With r²SCAN, for the best-conducting or the mean polarisation, we obtain for cubic barium hexaboride in Pm-3m, no. 221 a photon energy at which the imaginary part of the interband dielectric function reaches 1 (highest-conductivity polarization or polarization average) of 1.75 eV.
With DFT-HSE06, we obtain for tetragonal AlCu₂BSe₄ in I-4, no. 82 a theoretical band-gap energy of 2.65 eV.
Calculations on tetragonal Ga₄In₅Cs₃ in I-4m2, no. 119 with DFT-r2SCAN yield an enthalpy of formation of -0.26 eV/atom.
Calculations on Li2LaSb in Fm-3m with DFT-PBE yield an enthalpy of formation of -0.52 eV/atom.
Calculations on tetragonal Mg₄BaGe₂ in P4₂/mnm, no. 136 with r²SCAN+rVV10 yield a density of 3.76 g/cm³, a cohesive energy E_c of 2.91 eV/atom and a DOS(E_F) of 0.357 per eV per atom.
Calculations on tetragonal AlAg₂LaS₄ in I-42m, no. 121 with DFT-r2SCAN yield an atomic volume of 21.6 Å^3/atom.
Calculations on WC-type ruthenium monoboride with DFT-r2SCAN yield a lowest principal resistivity ρ_min at 300 K (phonon scattering only) of 4.98 micro-ohm cm, a ρ_max/ρ_min over crystal directions of 3.69, an electrical resistivity due to phonon scattering at 77 K, calculated with Ziman's formula and the r2SCAN functional of 0.42 micro-ohm cm, a phonon-limited temperature coefficient of resistivity α (r2SCAN, 300 K) of 0.445 % per K, a τ_Drude (300 K, r2SCAN) of 20.8 fs and a Drude plasma frequency calculated with r2SCAN of 5.98 eV.
Calculations on cotunnite-type tin(II) chloride in Pnma, no. 62 with DFT-r2SCAN yield an electronic part of the relative permittivity (ε_el) of 4.73.
Calculations on Sr2Mg4Si3 in P-62m with DFT-r2SCAN yield an atomic volume of 23.7 Å^3/atom.
With DFT-HSE06, we obtain for LiLa2CuO4 in P4/mmm a theoretical E_g (direct) of 3.36 eV.
With PBEsol, Reuss's bound at 300 K, we obtain for NiPb in P63/mmc a bulk modulus in the Reuss approximation at 300 K calculated with the PBEsol functional of 98 GPa.
With Boltzmann equation in PET-MAD, on a structure that the potential relaxed and DFT didn't, we obtain for monoclinic Ag₂CuRb₃P₂ in C2/m, no. 12 (temperature: 300) an off-diagonal fraction κ_OD/κ_L at 300 K (phonon Boltzmann transport, MLFF) of 20 %, a fraction of the scattering of heat-carrying phonons arising from four-phonon (4ph) processes at 300 K in a Boltzmann transport calculation with a machine learning interatomic potential (MLIP) of 21 % and a phonon mean free path at 50% cumulative lattice thermal conductivity at 300 K (BTE, machine-learning potential) of 9.8 nm.
Calculations on hexagonal NbBiS₂ in P-6m2, no. 187 with DFT-r2SCAN yield a solar-weighted absorptance of a planar surface of 47 %, a plasmonic quality factor −ε_1/ε_2 at 633 nm of 0.04, a reflectivity at 633 nm of 45 % and a light transmittance τ_v of a layer of thickness 10 nm under daylight illumination of 40 %.
With r²SCAN+rVV10, we obtain for orthorhombic LuLa₃Se₆ in Pnnm, no. 58 an atomic volume of 27.0 Å^3/atom. In the lab, it shows a volume of 26.68 Å³/atom (193 K, diffraction).
Calculations on orthorhombic potassium trithiostannate in Cmc2₁, no. 36 (gap: HSE06, wavelength: 589, thickness: 500) with r²SCAN+rVV10 with independent particles and HSE06's gap yield an independent-particle electronic dielectric constant of 4.25.
With DFT-r2SCAN, we obtain for cubic Al₈Ir₇Os in Pm-3m, no. 221 a minimum over directions of the r2SCAN phonon-limited resistivity ρ at 300 K of 1.93 micro-ohm cm, a maximum-to-minimum directional resistivity ratio from the r²SCAN functional of 1, an electrical resistivity due to phonon scattering at 77 K, calculated with Ziman's formula and the r2SCAN functional of 0.24 micro-ohm cm, a phonon-limited temperature coefficient of resistivity α (r2SCAN, 300 K) of 0.41 % per K, a τ_Drude (300 K, r2SCAN) of 113.6 fs and a Drude plasma frequency calculated with r2SCAN of 4.73 eV.